First-principles data

rhombohedral NiBrI [R3m], biaxial ε∥ = +1.5%, (0001) plane / PBE+D3(BJ) / magnetic moment 0.0 Bohr magnetons per atom
cubic sodium hydride [Fm-3m], biaxial ε∥ = +1%, (001) plane / PET-OMat-S (machine-learned potential) (remark: without LO-TO splitting) / top zone-centre optical mode 510 1/cm; vs expt.: unstrained NaH (Fm-3m): highest zone-centre phonon = 500.3 cm⁻¹ (powder, zone-centre TO phonon)
AlPSe4 [I222], on the lattice of AlPS4 / r2SCAN+D3(BJ) / average nearest-neighbor distance 2.231 Å / average Se-site bond length (2 nearest neighbors) 2.282 Å
tetragonal MgSrBr₄ [P4/mmm] / RPBE / conduction-band effective mass 0.34 m_e
monoclinic TaScPb₂S₆ [C2/m], ε = +1% along [100], all other strain components zero / PET-OMat-S (machine-learned potential) / elastic strain energy 0.826 meV atom⁻¹ / uniaxial tensile stress (negative in compression) 1.135 GPa
orthorhombic barium dichloride [Pnma], biaxial ε∥ = -2.4%, (001) plane / HSE06@PBE / theoretical min. direct gap 6.121 eV
trigonal SnGe₂SiO₈ [P3], P = 15 GPa / PBE / conduction-band effective mass 0.49 m_e
rhombohedral Cu₃K₃As₂ [R-3m] / r2SCAN / hole effective mass (harmonic mean over directions) 0.907 m_e
orthorhombic GaScN₂ [Pmmn], same cell size and shape as ScInN₂ / MS2 / theoretical min. direct gap 1.531 eV
tetragonal Sn₂BiLiO₆ [P4/mmm] / r2SCAN (remark: doubtful) / hole effective mass (harmonic mean over directions) 1.585 m_e
orthorhombic CoRhRuTa [Pmmm], P = 7.5 GPa / PET-OMat-S (machine-learned potential) / volume per atom 14 Å3/atom
RuO2 [P42/mnm], -1.2% biaxial strain in the (001) plane / PET-OMAD-S (machine-learned potential) / volume per atom 10 Å3/atom; vs expt.: unstrained RuO2 (P42/mnm): volume = 10.45 Å³/atom (diffraction)
cubic TiZrBa₂O₆ [Fm-3m], biaxial ε∥ = +1%, (001) plane / PBEsol / volume per atom 14 Å3/atom
TiVO4 [P21/c] / MACE-MPA-0 (machine-learned potential) / volume per atom 11 Å3/atom
tetragonal sodium zinc antimonide [P4/nmm] / LDA (VWN) / density of states within about 0.2 eV of the Fermi energy 0.117 states/eV per atom
SnZn3O4 [P3m1] / MACE-MPA-0 (machine-learned potential) / lowest Γ-point phonon frequency excluding acoustic modes (imaginary reported as negative) 33.09 1/cm